Simulation summary

According to DFT (PBEsol), YScGa2O6 (space group P21/c) has a D_calc of 5.261 g/cm^3, a mean nearest-neighbour distance of 1.911 angstrom, an a of 5.308 angstrom, a unit cell dimension b of 5.293 angstrom, a c-axis lattice parameter of 9.744 angstrom and a lattice angle β of the conventional cell of 121.6 degrees.

At the DFT (PBEsol) level, Rb2TeO3 (space group C2/m) (+2% biaxial strain in the (010) plane) shows a calculated E_g (direct) of 3.654 eV.

According to r2SCAN meta-GGA, Si₆C₄SnGe (space group P1) (+0.5% biaxial strain in the (001) plane) has a DOS within ~0.4 eV of E_F of 0.193 states/eV per atom, a strain energy of 0.529 meV atom⁻¹ and a mean in-plane stress (negative in compression) of 1.326 GPa.

At the r2SCAN meta-GGA level, 2H-ZnS shows a calculated E_g (direct) of 2.586 eV. As measured, it has a band gap of 3.91 eV (2H, 2 K, gap at Gamma).

According to B3LYP, Ga₂AlN₃ (space group P3m1) (+1.5% uniaxial strain along [11-20]) has a calculated bandgap of 4.18 eV. As measured, Ga2AlN3 (alloy, P63mc) has a band gap of 4.09 eV (film, photoluminescence peak).

At the r2SCAN meta-GGA level, InScN2 (space group R3m) (remark: without LO-TO splitting) shows a highest-frequency Γ mode without LO–TO splitting of 595 cm^-1.

According to DFT (PBE), cubic KCdF₃ has a volume of 17.8 Å³/atom. Measurements on KCdF3 (Pnma) find a volume of 16.13 Å³/atom (diffraction).

At the rev-vdW-DF2 level, ordered SnS₀.₆Se₁.₄ (space group P3m1) (-3% biaxial strain in the (0001) plane) shows a calculated E_g (direct) of 0.718 eV.

At the r2SCAN+D3(BJ) level, YBr (space group P-3m1) (on the lattice of YI) (remark: without LO-TO splitting) shows a highest-frequency Γ mode without LO–TO splitting of 209 cm^-1.

At the PBE+D3(BJ) level, CdCl₂ (space group R3̄m) (-2% uniaxial strain along [11-20]) shows a static k value of 6.9.

According to DFT (PBEsol), LuAgSe₂ (space group P2₁2₁2₁) (+1.2% uniaxial strain along [100]) has a strain energy of 0.467 meV atom⁻¹ and a longitudinal stress in uniaxial tension (+) or compression (−) of 0.586 GPa.

At the MACE-MPA-0 (machine-learned potential) level, LiCu₂F₅ (space group Cmcm) (+2.4% uniaxial strain along [001]) shows a strain energy of 1.669 meV atom⁻¹ and a longitudinal stress in uniaxial tension (+) or compression (−) of 1.718 GPa.

According to DFT (PBE), MgZnW2O8 (space group P2) (+3% biaxial strain in the (001) plane) has a volume of 11.8 Å³/atom.

At the MACE-MPA-0 (machine-learned potential) level, TiSiC2 (space group P3m1) shows a c44 of 50.28 GPa, a VRH Poisson's ratio of 0.324, a polycrystalline longitudinal elastic wave velocity v_l of 8.523 km s⁻¹, a speed of sound (shear waves, polycrystal) of 4.351 km s⁻¹ and a Debye temperature derived from elastic moduli of 636.6 K.

At the r2SCAN+rVV10 level, perovskite YGaO3 (space group Pnma) shows a calculated bandgap of 4.80 eV.

According to rev-vdW-DF2, ordered PbS₀.₅Se₀.₅ (space group P4/nmm) has a volume of 27.9 Å³/atom.

According to HSE06 hybrid DFT, TiSiO₄ (space group Pmma) has a calculated bandgap of 4.85 eV.

According to DFT (PBEsol), NbWAl₁₀ (space group P312) (+1.5% biaxial strain in the (0001) plane, other dimensions held) (remark: doubtful) has a DOS within ~0.4 eV of E_F of 0.315 states/eV per atom.

According to DFT (PBEsol), GdFeO3-type BaZrS₃ (+3% biaxial strain in the (100) plane, other dimensions held) has a strain energy of 16.94 meV atom⁻¹ and a mean in-plane stress (negative in compression) of 3.582 GPa.

According to MACE-MPA-0 (machine-learned potential), Na2PtH6 (space group Fm-3m) has a Hill-averaged shear modulus G_H of 19.40 GPa, an isotropic Young's modulus in the Voigt–Reuss–Hill (VRH) scheme of 48.99 GPa, a c11 of 56.49 GPa, a c12 of 23.37 GPa, a c44 of 21.56 GPa and a VRH Poisson's ratio of 0.263.

According to WC, Ag₂Cu₇Sn₂Bi (space group P3m1) has a volume of 15.6 Å³/atom.

At the rigid-ion Morse (force field) level, Al₂TiO₅ (space group Cmc2₁) (+3% uniaxial strain along [010]) shows a volume of 10.3 Å³/atom.

According to r2SCAN meta-GGA, Ca₂TiVO₆ (space group P4/mmm) (at 3 GPa) has a spin polarization near E_F of 99.13 %.

At the DFT (PBEsol) level, PtAu (space group R3̄m) (remark: doubtful) shows a c-axis lattice parameter of 14.04 angstrom.